First-principles data

| Crystal | Symmetry | System | Theory | Remark | Result | expt. |
|---|---|---|---|---|---|---|
| intermetallic Ti2MnFe | No. 221 | - | DFT (LDA) | doubtful | V/N 12.1 Å^3/atom | - |
| intermetallic Ru3IrCo3 | No. 160 | - | DFT-r2SCAN | doubtful | formation energy from the elements 0.15 eV/atom | - |
| Se4 Te2 Ti3 | No. 12 | - | DFT (LDA) | - | computed band gap 0.00 eV | - |
| intermetallic Au3Ni4In2 | No. 12 | - | DFT-PBEsol | - | average DOS within approximately ±0.2 eV of the Fermi level 0.521 states/eV per atom | - |
| intermetallic CoPtNi | No. 156 | - | DFT-PBEsol | - | average DOS within approximately ±0.2 eV of the Fermi level 1.172 states/eV per atom; mean Fermi velocity ⟨v_F⟩ 3.262 10⁵ m/s; spin polarization near E_F -70.47 %; maximum site-projected spin moment 1.819 μB | - |
| HfTiN2O | I4mm | - | DFT-HSE06 | - | bulk modulus B_0 177 GPa | - |
| Al1 Bi2 I1 S4 | No. 12 | - | DFT-HSE06 | - | computed smallest valence-to-conduction band gap at the same k-point 2.171 eV; median optical excitation energy 4.731 eV | - |
| Cs2 La2 S1 Se3 | No. 156 | - | PBEsol+D3(BJ) | - | m_e* 0.54 m_0 | - |
| sodium vanadium telluride Na3VTe4 | No. 215 | - | PET-OMAD-S (machine-learned potential) | - | formation energy from the elements -0.45 eV/atom | - |
| Ti5Mo4 | P-3m1 | - | PET-OMat-S (machine-learned potential) | without LO-TO splitting | maximum zone-center phonon frequency (no LO-TO splitting) 244 cm^-1 | - |
| intermetallic SrMg2Au2Sn2 | No. 166 | - | PET-MAD-S 1.6 (machine-learned potential) | - | formation energy from the elements -0.58 eV/atom | - |
| RbPbI3 (rubidium lead iodide) | No. 167 | - | DFT (LDA) | doubtful: the result may have an error that comes from the set-up or the analysis | m_e* 0.26 m_0 | - |
| L21 NbCo2Al | - | FM configuration | DFT (LDA) | - | computed band gap 0.00 eV | - |
| In3NAs2 | P3m1 | at 4 GPa | DFT-HSE06 | - | average DOS within approximately ±0.4 eV of the Fermi level 0.070 states/eV per atom | - |
| palladium silver antimonide Pd2AgSb | No. 123 | - | optPBE-vdW | - | V/N 18.0 Å^3/atom | - |
| intermetallic Ru7Rh2Ni | No. 156 | (0001) biaxial strain, ε = -3% | MACE-MPA-0 (machine-learned potential) | - | V/N 13.1 Å^3/atom | - |
| Nb1 Pt1 S1 Se3 | No. 156 | - | LDA (VWN) | - | average DOS within approximately ±0.2 eV of the Fermi level 0.453 states/eV per atom | - |
| magnesium beryllium zinc sulfide MgBeZn2S4 | No. 121 | - | DFT-PBEsol | - | onset of the high-absorption region (α ≥ 10/μm) 3.953 eV; reflectance (589 nm) 19.22 %; real refractive index (589 nm) 2.561; absorption index k at 589 nm 0.000; real refractive index (193 nm) 2.715; absorption index k at 193 nm 2.194 | - |
| intermetallic FeCu2Al4 | No. 139 | - | DFT-r2SCAN | - | average DOS within approximately ±0.2 eV of the Fermi level 0.460 states/eV per atom; relative total energy (R3m phase taken as zero) 5.13 meV atom⁻¹ | - |
| In2Ga2SSe3 | Pm | - | vdW-DF-C09 | doubtful: it includes the strain energy of another functional's geometry | formation energy from the elements -0.56 eV/atom | - |
| CdSr2PtO5 | Immm | - | DFT-PBEsol | - | formation energy from the elements -1.58 eV/atom | - |
| C18H10Cl2O2S2 | P-1 | -1.5% uniaxial strain along [100] | HSE06+D3 | - | computed smallest valence-to-conduction band gap at the same k-point 2.050 eV; ΔE vs. the undeformed cell 0.204 meV atom⁻¹; tension-positive uniaxial stress -0.192 GPa | unstrained C18H10Cl2O2S2 (P-1): optical gap 2.08 eV (295 K, optical spectroscopy) |
| A-type lanthanum oxide | - | under +1.5% shear between [1-100] and [0001] | PBEsol+D3(BJ) | - | ΔE vs. the undeformed cell 0.803 meV atom⁻¹; shear stress 1.097 GPa | - |
| PbS | I4/mmm | - | rev-vdW-DF2 | - | V/N 26.5 Å^3/atom | PbS (Fm-3m): volume 25.98 Å³/atom (200 K, diffraction) |
| Al2 As5 Ga6 Sb3 | No. 160 | - | DFT-PBEsol | - | V/N 25.1 Å^3/atom | - |
| MnGe (manganese monogermanide) | No. 191 | alternating spin-up and spin-down (0001) planes | DFT-HSE06 | - | magnetization M 0.00 μ_B/atom | MnGe (B20, P213): saturation moment per atom 0.95 μB (in a saturating field, 5 K, approximate; field-induced technical saturation above about 13 T, helimagnet, magnetization curves) |
| Ba4 Br1 P1 Te2 | No. 139 | - | DFT-HSE06 | - | elastic stiffness coefficient c33 48.81 GPa; elastic stiffness coefficient c44 11.98 GPa; Hill-averaged Poisson ratio 0.260; polycrystalline P-wave velocity 3.314 km/s; transverse elastic wave velocity in the polycrystal 1.889 km/s; Debye temperature from elastic constants 181.3 K | - |
| Cd1 Ge2 O4 Zn1 | No. 44 | - | r²SCAN+rVV10 | - | formation energy from the elements -1.14 eV/atom | - |
| InPb2 | I4/mmm | - | DFT-PBEsol | - | bulk modulus B_0 45 GPa | - |
| Cd3ZnTe4 | R3m | - | DFT-PBEsol | - | computed band gap 0.63 eV | - |
| S | Pnnm | - | r²SCAN+D3(BJ) | - | unit-cell parameter a 4.627 Å; b 9.112 Å; lattice constant c 14.54 Å; ρ 2.085 g cm⁻³; ⟨d_NN⟩ 2.049 Å; shortest S–X distance (X in the first shell) 2.048 Å | a = 4.725, b = 9.104, c = 14.532 Å (diffraction, on the paper's own axes), density 2.02 g/cm³ (cyclododecasulfur (S12), orthorhombic, single crystal, X-ray) |
| In4Sb3PS4 | Cm | - | DFT-PBEsol | - | unit-cell parameter a 8.944 Å; b 8.077 Å; lattice constant c 9.101 Å; ρ 5.415 g cm⁻³; ⟨d_NN⟩ 2.547 Å; interaxial angle β in the conventional cell 113.4 deg | - |